Si2TaTi in No. 187 was studied in PBEsol, where its mean atomic volume equals 15.2 Å^3/atom.
F9FeGa2 in No. 164 was studied in PET-OMat-S (machine-learned potential), where its mean atomic volume equals 14.3 Å^3/atom.
Within SevenNet-0 (machine-learned potential), GaInN2 in No. 6 is found to have a mean atomic volume of 13.8 Å^3/atom.
Within Tersoff (force field), diamond cubic Si in Fd-3m is found to have a mean atomic volume of 20.0 Å^3/atom. When it is measured, the volume is 20.02 Å³/atom (diffraction).